Task: estimate the r2SCAN shifted to the HSE06 gap result for Ac(CN2)Br (space group P2_1/m).
Answer: index of refraction along b at a wavelength of 589 nm 1.94, principal refractive index at 589 nm (axis nearly normal to the ab plane) 1.97 and principal refractive index at 589 nm (9° from a) 2.38

Q: What does r2SCAN+rVV10 shifted to the HSE06 gap give for C7H12N2O6 (space group P2_1)?
A: The index of refraction along b at a wavelength of 589 nm is 1.51, the principal refractive index at 589 nm (39° from a) is 1.79 and the refractive index at 589 nm at 26° to the c axis is 1.83.

Task: estimate the r2SCAN+rVV10 shifted to the HSE06 gap result for NdSmBr3 (space group C2/m).
Answer: principal refractive index at 589 nm (57° from a) 2.39, refractive index at 589 nm at 29° to the c axis 2.37 and index of refraction along b at a wavelength of 589 nm 3.78

Task: estimate the r2SCAN+U shifted to the HSE06 gap result for RbBaVF6 (space group P3m1).
Answer: ordinary refractive index at 589 nm 1.57 and refractive index along the c axis at 589 nm 1.54

Q: What does r2SCAN shifted to the HSE06 gap+SOC give for ordered Ba0.5Ca0.5PbCl4 (space group Pmmm)?
A: The index of refraction along a at a wavelength of 589 nm is 2.01, the index of refraction along b at a wavelength of 589 nm is 2.02 and the refractive index along the c axis at 589 nm is 2.01.

Task: estimate the r2SCAN shifted to the HSE06 gap result for MgIn2GeN4 (space group I-42m).
Answer: ordinary refractive index at 589 nm 2.61 and refractive index along the c axis at 589 nm 2.60

Q: What does r2SCAN shifted to the HSE06 gap give for TbS2 (terbium disulfide) (space group P2_1/c)?
A: The index of refraction along a at a wavelength of 589 nm is 2.81, the index of refraction along b at a wavelength of 589 nm is 3.19 and the refractive index along the c axis at 589 nm is 3.54.

Q: What does r2SCAN shifted to the HSE06 gap give for MgScAlO4 (space group R3m)?
A: The ordinary refractive index at 589 nm is 1.85 and the refractive index along the c axis at 589 nm is 1.78.
Measurements on MgScAlO4 (YbFe2O4 type, R-3m) find a refractive index of 1.8409 (single crystal, at 589 nm, in the basal plane, variable angle spectroscopic ellipsometry) and a refractive index of 1.7573 (single crystal, at 900 nm, along c, variable angle spectroscopic ellipsometry).

Q: What does r2SCAN+rVV10 shifted to the HSE06 gap give for YGaF6 (space group C2/m)?
A: The index of refraction along b at a wavelength of 589 nm is 1.46, the refractive index at 589 nm at 21° to the c axis is 1.50 and the principal refractive index at 589 nm (32° from a) is 1.53.

Task: estimate the r2SCAN shifted to the HSE06 gap result for Sr5Cr2N7 (space group P-1).
Answer: refractive index at 589 nm at 33° to the c axis 2.47, principal refractive index at 589 nm (43° from a) 2.59 and principal refractive index at 589 nm (41° from b) 2.73

Q: What does r2SCAN+rVV10 shifted to the HSE06 gap give for CdIn2SiAs4 (space group I-42m)?
A: The ordinary refractive index at 589 nm is 3.96 and the refractive index along the c axis at 589 nm is 4.05.

Task: estimate the r2SCAN+U+rVV10 shifted to the HSE06 gap result for O1-nickel(IV) oxide (space group P-3m1).
Answer: ordinary refractive index at 589 nm 3.63 and refractive index along the c axis at 589 nm 2.81